DFT results

## Th₂N₂Se (space group P-3m1)
mBEEF results
theoretical direct gap Eg,dir: 2.062 eV

## Sn₂CdBeP₄ (space group I-4)
M08-SO results
theoretical direct gap Eg,dir: 3.394 eV

## AgTl₄Br₃I₂ (space group C2/m)
HSE06 results
theoretical direct gap Eg,dir: 3.093 eV

## Hf2PtSe3Te3 (space group Cm), -2% uniaxial strain along [010]
r2SCAN+D3(BJ) results
theoretical direct gap Eg,dir: 0.514 eV

## InPO₂S₂ (space group P1)
PBEsol results
theoretical direct gap Eg,dir: 2.709 eV

## CuRb₃I₂ (space group Immm), with the lattice vectors of Rb₃AuI₂
r2SCAN results
theoretical direct gap Eg,dir: 2.639 eV

## vacancy-ordered double perovskite ZrCs₂Br₆ (space group Fm-3m)
r2SCAN results
theoretical direct gap Eg,dir: 3.192 eV
experiment: ZrCs2Br6 (Fm-3m): optical gap = 3.76 eV (nanostructure, UV-visible absorption onset)

## Al₄In₂P₃As₃ (space group P3m1), (0001) plane strained biaxially by +2%, remaining dimensions unchanged
r2SCAN+D4 results
theoretical direct gap Eg,dir: 1.292 eV

## SrO₄Br₂ (space group Ccce)
HSE06+D3 results
theoretical direct gap Eg,dir: 3.706 eV

## Br (space group I4/m)
HSE06+D3 results
remark: doubtful: two programs disagree under rVV10
theoretical direct gap Eg,dir: 2.905 eV

## Pb₂TiO₆ (space group P-31m)
r2SCAN results
theoretical direct gap Eg,dir: 1.443 eV

## CdTlNaS₂ (space group C2/m)
r2SCAN+SOC results
theoretical direct gap Eg,dir: 1.533 eV

## Al₂In₂AsSb₃ (space group P-4m2)
PBEsol results
remark: doubtful: the gap is so narrow that the bands may be crossed or inverted
theoretical direct gap Eg,dir: 0.140 eV

## In2Ga2Se3Te (space group Cm), +2% biaxial strain in the (100) plane, other dimensions held
r2SCAN+D3(BJ) results
theoretical direct gap Eg,dir: 0.597 eV

## Sc2InGaN4 (space group C2/m)
r2SCAN+SOC results
theoretical direct gap Eg,dir: 2.241 eV

## Li₂O (space group Fm-3m)
LDA results
theoretical direct gap Eg,dir: 5.857 eV

## Mg₂Ca₂Sr₂AsP₃ (space group Cm), +2.25% shear, axes [001] and [010]
BEEF-vdW results
theoretical direct gap Eg,dir: 1.519 eV

## Al₂Ca₃As₄ (space group C2/c), biaxially strained by -2.4% in the (010) plane
DSH results
theoretical direct gap Eg,dir: 1.762 eV

## γ-InSe (space group R3m)
rev-vdW-DF2 results
theoretical direct gap Eg,dir: 0.161 eV
experiment: smallest direct gap = 1.35 eV (rhombohedral)

## Ge₃Si (space group R3m), biaxially strained by -1% in the (0001) plane
GW (G0W0@HSE06) results
theoretical direct gap Eg,dir: 1.507 eV

## ZnLiCsS₂ (space group I-4m2)
DSH results
theoretical direct gap Eg,dir: 4.767 eV

## AlSiS (space group R-3m)
DD-PBE0 results
theoretical direct gap Eg,dir: 2.315 eV

## Mo₂YLaN₆ (space group Pm), -2.4% [001] uniaxial strain
M06-HF results
theoretical direct gap Eg,dir: 7.993 eV

## kesterite SnMgCu₂S₄
HISS results
theoretical direct gap Eg,dir: 1.911 eV
experiment: SnMgCu2S4 (I-4): band gap = 1.55 eV (film, optical absorption)

## 1T-HfS2 (space group P-3m1), +1.5% biaxial strain in the (0001) plane
HSE06+D3(BJ) results
theoretical direct gap Eg,dir: 2.755 eV

## Ti₂Cs₂O₅ (space group C2/m)
r2SCAN-L results
theoretical direct gap Eg,dir: 3.529 eV

## MgGa2PbN4 (space group Pmm2)
mBJ results
theoretical direct gap Eg,dir: 0.995 eV

## Mg2CdZnO4 (space group R-3m), at 5 GPa
r2SCANh results
theoretical direct gap Eg,dir: 3.402 eV

## Cs₂Sr₂PBi (space group P4mm), biaxially strained by +3% in the (100) plane
HSE06 results
theoretical direct gap Eg,dir: 1.287 eV

## Be₂NaRbP₂ (space group P4mm)
r2SCAN+D4 results
theoretical direct gap Eg,dir: 1.248 eV

## GaIn₄P₅ (space group I-4), -3% [100] uniaxial strain
r2SCAN results
theoretical direct gap Eg,dir: 1.145 eV
experiment: unstrained Ga0.2In0.8P (alloy, F-43m): band gap = 1.54 eV (single crystal, 300 K, direct, absorption)

## AlAgSe₂ (space group P-4m2)
GW (G0W0@HSE06) results
theoretical direct gap Eg,dir: 2.185 eV
experiment: AlAgSe2 (I-42d): band gap = 2.55 eV